{"compound": "Lu2Te3", "space_group": "No. 70", "method": "r2SCAN", "aa component of the lattice thermal conductivity tensor at 300 K (BTE with r2SCAN force constants) [W m⁻¹ K⁻¹]": 2.20, "lattice thermal conductivity along the b axis at 300 K (BTE, r2SCAN) [W m⁻¹ K⁻¹]": 2.52, "lattice contribution to the c-axis thermal conductivity at 300 K from Boltzmann transport theory at the r2SCAN level [W m⁻¹ K⁻¹]": 2.26, "κ-weighted median phonon MFP (r2SCAN, BTE, 300 K) [nm]": 77.9, "isotropic average of the lattice thermal conductivity tensor at 300 K without isotopic disorder (phonon Boltzmann equation, r2SCAN meta-GGA) [W m⁻¹ K⁻¹]": 2.34, "four-phonon (4ph) share of scattering among the phonons responsible for heat transport at 300 K from the Peierls–Boltzmann equation in r2SCAN [%]": 5.4}
{"compound": "Sm5Pt2Te2", "space_group": "Cmce", "method": "r2SCAN", "remark": "without scattering by electrons; metallic, and in good metals electrons carry most of the heat; the lattice part leaves out scattering by electrons, so may be too high", "aa component of the lattice thermal conductivity tensor at 300 K (BTE with r2SCAN force constants) [W m⁻¹ K⁻¹]": 0.76, "lattice thermal conductivity along the b axis at 300 K (BTE, r2SCAN) [W m⁻¹ K⁻¹]": 0.82, "lattice contribution to the c-axis thermal conductivity at 300 K from Boltzmann transport theory at the r2SCAN level [W m⁻¹ K⁻¹]": 0.84, "isotropic average of the lattice thermal conductivity tensor at 300 K without isotopic disorder (phonon Boltzmann equation, r2SCAN meta-GGA) [W m⁻¹ K⁻¹]": 0.81, "largest principal value of the r2SCAN BTE lattice thermal conductivity tensor at 300 K [W m⁻¹ K⁻¹]": 0.84}
{"compound": "RuGa2", "space_group": "Fddd", "lab value": "thermal conductivity = 7 W/(m K) (polycrystal, 95% dense, 295 K, laser flash)", "method": "r2SCAN+rVV10", "aa component of the lattice thermal conductivity tensor at 300 K (BTE with r2SCAN force constants) [W m⁻¹ K⁻¹]": 7.00, "lattice thermal conductivity along the b axis at 300 K (BTE, r2SCAN) [W m⁻¹ K⁻¹]": 6.74, "lattice contribution to the c-axis thermal conductivity at 300 K from Boltzmann transport theory at the r2SCAN level [W m⁻¹ K⁻¹]": 11.33, "κ-weighted median phonon MFP (r2SCAN, BTE, 300 K) [nm]": 21.7, "isotropic average of the lattice thermal conductivity tensor at 300 K without isotopic disorder (phonon Boltzmann equation, r2SCAN meta-GGA) [W m⁻¹ K⁻¹]": 8.62, "four-phonon (4ph) share of scattering among the phonons responsible for heat transport at 300 K from the Peierls–Boltzmann equation in r2SCAN [%]": 7.2}
{"compound": "MoTeSe", "space_group": "No. 164", "method": "r2SCAN+rVV10", "aa component of the lattice thermal conductivity tensor at 300 K (BTE with r2SCAN force constants) [W m⁻¹ K⁻¹]": 31.75, "lattice thermal conductivity along the b axis at 300 K (BTE, r2SCAN) [W m⁻¹ K⁻¹]": 31.75, "lattice contribution to the c-axis thermal conductivity at 300 K from Boltzmann transport theory at the r2SCAN level [W m⁻¹ K⁻¹]": 2.00, "κ-weighted median phonon MFP (r2SCAN, BTE, 300 K) [nm]": 109.3, "isotropic average of the lattice thermal conductivity tensor at 300 K without isotopic disorder (phonon Boltzmann equation, r2SCAN meta-GGA) [W m⁻¹ K⁻¹]": 23.49, "four-phonon (4ph) share of scattering among the phonons responsible for heat transport at 300 K from the Peierls–Boltzmann equation in r2SCAN [%]": 2.4}
{"compound": "ZnBe2Se3", "space_group": "No. 9", "method": "r2SCAN", "aa component of the lattice thermal conductivity tensor at 300 K (BTE with r2SCAN force constants) [W m⁻¹ K⁻¹]": 20.10, "lattice thermal conductivity along the b axis at 300 K (BTE, r2SCAN) [W m⁻¹ K⁻¹]": 17.52, "lattice contribution to the c-axis thermal conductivity at 300 K from Boltzmann transport theory at the r2SCAN level [W m⁻¹ K⁻¹]": 20.32, "κ-weighted median phonon MFP (r2SCAN, BTE, 300 K) [nm]": 201.9, "isotropic average of the lattice thermal conductivity tensor at 300 K without isotopic disorder (phonon Boltzmann equation, r2SCAN meta-GGA) [W m⁻¹ K⁻¹]": 20.93, "four-phonon (4ph) share of scattering among the phonons responsible for heat transport at 300 K from the Peierls–Boltzmann equation in r2SCAN [%]": 6.1}
{"compound": "Ca5Ga2As6", "space_group": "No. 55", "method": "r2SCAN+rVV10", "aa component of the lattice thermal conductivity tensor at 300 K (BTE with r2SCAN force constants) [W m⁻¹ K⁻¹]": 2.28, "lattice thermal conductivity along the b axis at 300 K (BTE, r2SCAN) [W m⁻¹ K⁻¹]": 2.18, "lattice contribution to the c-axis thermal conductivity at 300 K from Boltzmann transport theory at the r2SCAN level [W m⁻¹ K⁻¹]": 4.11, "κ-weighted median phonon MFP (r2SCAN, BTE, 300 K) [nm]": 24.6, "isotropic average of the lattice thermal conductivity tensor at 300 K without isotopic disorder (phonon Boltzmann equation, r2SCAN meta-GGA) [W m⁻¹ K⁻¹]": 2.88, "four-phonon (4ph) share of scattering among the phonons responsible for heat transport at 300 K from the Peierls–Boltzmann equation in r2SCAN [%]": 5.3}
{"compound": "Ba2Y2Zn8O13", "space_group": "P1", "method": "r2SCAN", "aa component of the lattice thermal conductivity tensor at 300 K (BTE with r2SCAN force constants) [W m⁻¹ K⁻¹]": 1.82, "lattice thermal conductivity along the b axis at 300 K (BTE, r2SCAN) [W m⁻¹ K⁻¹]": 1.70, "lattice contribution to the c-axis thermal conductivity at 300 K from Boltzmann transport theory at the r2SCAN level [W m⁻¹ K⁻¹]": 1.41, "κ-weighted median phonon MFP (r2SCAN, BTE, 300 K) [nm]": 30.6, "isotropic average of the lattice thermal conductivity tensor at 300 K without isotopic disorder (phonon Boltzmann equation, r2SCAN meta-GGA) [W m⁻¹ K⁻¹]": 1.64, "four-phonon (4ph) share of scattering among the phonons responsible for heat transport at 300 K from the Peierls–Boltzmann equation in r2SCAN [%]": 10.6}
{"compound": "Cu2AlBSe4", "space_group": "I-4", "method": "r2SCAN+rVV10", "aa component of the lattice thermal conductivity tensor at 300 K (BTE with r2SCAN force constants) [W m⁻¹ K⁻¹]": 5.38, "lattice thermal conductivity along the b axis at 300 K (BTE, r2SCAN) [W m⁻¹ K⁻¹]": 5.38, "lattice contribution to the c-axis thermal conductivity at 300 K from Boltzmann transport theory at the r2SCAN level [W m⁻¹ K⁻¹]": 5.74, "κ-weighted median phonon MFP (r2SCAN, BTE, 300 K) [nm]": 114.2, "isotropic average of the lattice thermal conductivity tensor at 300 K without isotopic disorder (phonon Boltzmann equation, r2SCAN meta-GGA) [W m⁻¹ K⁻¹]": 5.60, "four-phonon (4ph) share of scattering among the phonons responsible for heat transport at 300 K from the Peierls–Boltzmann equation in r2SCAN [%]": 9.9}